DFT results

crystal; space group; case; functional; result; measured
trigonal Sc4Cu7Be; P-3m1, trigonal; (01-11) facet; DFT (r2SCAN); surface formation energy 1.65 J/m²; -
orthorhombic BeGa2Se4; Pmn21, orthorhombic; -; DD-r2SCANH with spin-orbit coupling; calculated VBM–CBM gap 2.73 eV; -
monoclinic Sr3CaTa2O9; P21/c, monoclinic; (211) facet; DFT (r2SCAN); surface formation energy 1.20 J/m²; -
Hf6C2N5; R-3m; no spin; DFT (r2SCAN); average volume per atom 12.1 Å^3/atom; -
Co3PtC; Pm-3m; -; DFT (r2SCAN); average volume per atom 11.0 Å^3/atom; -
monoclinic Ba3Ge2S2; P2/c, monoclinic; -; DFT (r2SCAN); K0 32 GPa; -
SiC; P-6m2; -; hybrid DFT (HSE06); E_f -0.14 eV per atom; SiC (F-43m): formation enthalpy -73.1 kJ/mol (give or take 0.033, at 298 K)
tetragonal Mn3Pt4Ga; I4/mmm, tetragonal; -; DFT (r2SCAN); net magnetization 0.00 Bohr magnetons per atom; -